First-principles data

PET-OMat-S (machine-learned potential) gives Sn₂GePb₅ [Pm, No. 6] (+4.5% biaxial strain in the (001) plane) a volume of 41 Å³/atom.
DFT (r2SCAN) gives Ca₂Zn₃ [Immm, No. 71] a volume of 22 Å³/atom.
hybrid DFT (HSE06) gives ordered K₀.₅Li₀.₅CuBr₂ [I222, No. 23] (-1% uniaxial strain along [010]) a volume of 29 Å³/atom.
DFT (PBEsol) gives BeCuGaSe₃ [Cm, No. 8] a volume of 20 Å³/atom.
GFN1-xTB (tight binding) predicts that zinc-blende GaP [F-43m] has a volume of 23 Å³/atom. In experiments on it, the volume is 20.24 Å³/atom (diffraction).
hybrid DFT (HSE06) gives Hf₄CO₃ [Pm3̄m, No. 221] a volume of 12 Å³/atom.
MS-PBEl predicts that CaPb₂MoO₆ [C2/m, No. 12] has a volume of 15 Å³/atom.
DFT (PBEsol) gives CoPt₂Si₆ [P3̄m1, No. 164] a volume of 15 Å³/atom.
DFT (PBEsol) gives SrCa₂Ni₃Si₆ [C2/m, No. 12] a volume of 18 Å³/atom.
rMS-RPBEl predicts that RbLiZnO₂ [I4̄m2, No. 119] has a volume of 15 Å³/atom.
r2SCAN+D4 predicts that ordered Mg₁.₅Zn₀.₅Si [Pn3̄m, No. 224] has a volume of 20 Å³/atom.
hybrid DFT (HSE06) gives ordered SrMgSi₀.₇₅Ge₀.₂₅ [Pm, No. 6] a volume of 25 Å³/atom.
DFT (PBEsol) predicts that InCdGaF₆ [P312, No. 149] (+1.2% biaxial strain in the (0001) plane) has a volume of 17 Å³/atom.
rSCAN gives AlN (aluminium nitride) [R3m, No. 160] a volume of 10 Å³/atom. As measured, AlN (P63mc) has a volume of 10.43 Å³/atom (diffraction).
DFT (r2SCAN) gives AgInSSe [I212121] a volume of 26 Å³/atom.
DFT (PBEsol) predicts that ordered MgS₀.₅Se₀.₅ [R3̄m, No. 166] has a volume of 19 Å³/atom.
DFT (PBEsol) predicts that matlockite-type BaFI [P4/nmm] has a volume of 28 Å³/atom. When it is measured, the volume is 28.74 Å³/atom (diffraction).
r2SCAN+rVV10 predicts that Hf₂W₃CN₄ [P3m1, No. 156] has a volume of 11 Å³/atom.
AM05 predicts that YPd [Cmcm, No. 63] has a volume of 22 Å³/atom.
optB88-vdW predicts that NbRuIrCo [Pmmm, No. 47] (at 6 GPa) has a volume of 14 Å³/atom.
DFT (PBEsol) predicts that ordered CuS₀.₂₅Se₀.₂₅Te₀.₅ [P3m1, No. 156] (+1% biaxial strain in the (10-10) plane) has a volume of 21 Å³/atom.
BEEF-vdW predicts that SeS2 [C2] (+1.5% uniaxial strain along [010]) (remark: doubtful: it relaxed to a cell whose proportions differ from the given one's by over 8%) has a volume of 32 Å³/atom.
hybrid DFT (HSE06) predicts that SrNi3 [R-3m] (remark: doubtful: the cells may be in different spin or electronic states, so their differences needn't come from the stated change) has a volume of 18 Å³/atom.
DFT (PBEsol) gives GaAg₃ [P6̄m2, No. 187] a volume of 16 Å³/atom.
PET-OMat-S (machine-learned potential) gives MgZrAuZn [F4̄3m, No. 216] a volume of 18 Å³/atom.
MACE-MPA-0+D3(BJ) (machine-learned potential) gives MgAl2S4 [R-3m] a volume of 20 Å³/atom. When MgAl2S4 (Pnma) is measured, the volume is 19.10 Å³/atom (diffraction).
hybrid DFT (HSE06) gives ordered Cd₀.₂Zn₀.₈S₀.₈Te₀.₂ [R3m, No. 160] a volume of 23 Å³/atom.
vdW-DF2 predicts that AlInSbBi [Pmm2, No. 25] (-0.8% biaxial strain in the (010) plane) has a volume of 37 Å³/atom.
rev-vdW-DF2 gives WGeSi [Cmmm, No. 65] a volume of 15 Å³/atom.
r2SCAN+SOC predicts that Ta₆C₅ [C2/m, No. 12] (+1% biaxial strain in the (001) plane) has a volume of 12 Å³/atom.
DFT (r2SCAN) gives Ba₂ZnAl [P4/mmm, No. 123] a volume of 35 Å³/atom.
DFT (r2SCAN) gives BeCdO₂ [I4̄2d, No. 122] (at 3 GPa) a volume of 10 Å³/atom.